Within PBE, NbRu3Al2 (P-3m1) is found to have a V/N of 14 Å^3/atom.
Pt2NiCu9 (P4/mmm) was studied in LDA, where its V/N equals 12 Å^3/atom.
Within PBEsol, Mg2STe (P3m1) is found to have a V/N of 27 Å^3/atom.
Fe2Pt3Ni3 (Cmmm) (uniaxial strain ε = -3% along [010]) was studied in MACE-MPA-0 (machine-learned potential), where its V/N equals 13 Å^3/atom.
Within PBE+SOC, LaAgO2 (R-3m) (2.5 GPa) is found to have a V/N of 19 Å^3/atom.
Within PBEsol, Cu4In3AlO8 (C2/m) (biaxially strained by -1.5% in the (001) plane) is found to have a V/N of 13 Å^3/atom.
Ba2AlTaO6 (Fm-3m) (C2/m starting geometry) was studied in MACE-MPA-0 (machine-learned potential), where its V/N equals 13 Å^3/atom.
Within PBE, CaPbAl4Se8 (P422) is found to have a V/N of 26 Å^3/atom.
Within PET-OMAD-S (machine-learned potential), WO3 (P-421m) (biaxially strained by +0.75% in the (001) plane) is found to have a V/N of 14 Å^3/atom. Measurements on unstrained WO3 (P21/c) find a volume of 13.22 Å³/atom (diffraction).
Ag2Ga2SeS3 (P1) (P1-ordered, unlike-pair fraction 58%) was studied in PBEsol, where its V/N equals 22 Å^3/atom.
In3Se2S (Cm) (+1.5% biaxial strain in the (001) plane) was studied in PBE+D3(BJ), where its V/N equals 29 Å^3/atom.
Within PET-MAD-S 1.6 (machine-learned potential), SrPbZr2S6 (Pmm2) is found to have a V/N of 26 Å^3/atom.
Within PET-OMat-S (machine-learned potential), CuSnO2 (Imma) is found to have a V/N of 19 Å^3/atom.
Sc4InN5 (C2/m) (-1% uniaxial strain along [100]) was studied in PBEsol, where its V/N equals 11 Å^3/atom.
Fe3CoB4 (Pm) was studied in PBE, where its V/N equals 8 Å^3/atom.
Within PBEsol, Cd2Zn2S3Se (P3m1) is found to have a V/N of 23 Å^3/atom.
cubic perovskite BaGeO3 (Pm-3m) (at 4 GPa) was studied in PBEsol, where its V/N equals 12 Å^3/atom.
Within LDA, WReS4 (P-6m2) (1 GPa) is found to have a V/N of 17 Å^3/atom.
Co6CrO8 (P-1) was studied in PBE+U, where its V/N equals 10 Å^3/atom.
Within PBEsol, Si3Ge2Sn (P3m1) (biaxially strained by +1.2% in the (0001) plane) is found to have a V/N of 24 Å^3/atom.
Co10Pd5Ni (Pm) (+2% uniaxial strain along [001]) was studied in EAM (force field), where its V/N equals 13 Å^3/atom.
Within PBE+D3(BJ), Ga2TeSe (P-6m2) (4 GPa) is found to have a V/N of 25 Å^3/atom.
Eu2SrTi3O9 (P63/mmc) was studied in PBE+U, where its V/N equals 13 Å^3/atom.
Within r2SCAN, Ge11Si (Cm) is found to have a V/N of 23 Å^3/atom.